With r²SCAN+rVV10, we obtain for Ga₄Au₃Ca in P4/mmm, #123 a calculated density of 9.63 g/cc, a ΔE vs. competing phases of 11 meV per atom, a cohesion energy of 3.66 eV per atom and a density of states at the Fermi level of 0.33 per eV per atom.

With r²SCAN+rVV10, we obtain for Ga₂₄Th₁₀Cs₅ in Pmm2, #25 (remark: the magnetic order is undecided) a net magnetization of 0.02 μ_B/atom.

Calculations on LiAgInAlO4 in P21/m with DFT (r2SCAN) yield a net magnetization of 0.00 μ_B/atom.

With r²SCAN+U+rVV10, we obtain for V₆RuCu₅CaO₂₃ in P2₁, #4 a net magnetization of 0.00 μ_B/atom.

Calculations on Sr4GeSe2 in I-42d with hybrid DFT (HSE06) yield a calculated energy gap of 1.32 eV.

Calculations on InAlSe2 in C2/c with DFT (r2SCAN) yield an E_form of -0.79 eV per atom.

With DFT (r2SCAN), we obtain for cubic pyrochlore Tb₂Ge₂O₇ (remark: 4f levels left out) a calculated energy gap of 3.97 eV.

Calculations on CdK₆As₂Se in R-3m, #166 with r²SCAN+rVV10 yield a G of 8 GPa and a Young's modulus (Y) of 22 GPa.

With DFT (r2SCAN), we obtain for NiAs-type IrSn in P63/mmc an E_form of -0.25 eV per atom.

Calculations on Mg₈Se₂S₅Cl₂ in Immm, #71 with r²SCAN+rVV10 yield a calculated density of 3.00 g/cc, a ΔE vs. competing phases of 27 meV per atom and a cohesion energy of 3.94 eV per atom.

Calculations on AcGe in Cmcm, #63 with DFT (r2SCAN) yield a net magnetization of 0.00 μ_B/atom.

Calculations on Zr₁₃Lu₆N₂₀ in I4/m, #87 with DFT (r2SCAN) yield a calculated density of 8.51 g/cc, a ΔE vs. competing phases of 16 meV per atom, a cohesion energy of 6.98 eV per atom and a density of states at the Fermi level of 0.27 per eV per atom.

With the study of adsorption in BEEF-vdW (on RPBE's structures), we obtain for the (001) face of PdNi₂Ta in P2₁/m, #11 (slab: large) a BEEF-vdW ensemble spread of the C* binding energy of 0.27 eV, a BEEF-vdW ensemble spread of the O* binding energy of 0.17 eV and a Bayesian error estimate (BEEF-vdW) for the difference in carbon and oxygen adsorption energies of 0.37 eV.

With DFT (r2SCAN), we obtain for Pt₇Sc in Fm-3m, #225 an average volume per atom of 15.6 A^3/atom.

Measurements on Ba2P2S6 (P21/c) find a band gap of 4.3 eV (powder, 295 K, UV-vis diffuse reflectance). Calculations on Ba2P2S6 in P-3m1 with hybrid DFT (HSE06) yield a calculated energy gap of 2.68 eV.

With PBEsol, with faces that a learned potential relaxed and DFT didn't, we obtain for ZrGeO₄ in I4₁/a, #88 a formation energy of a 5 nm nanoparticle from MLIP-relaxed slabs (no DFT relaxation) of -2.507 eV per atom.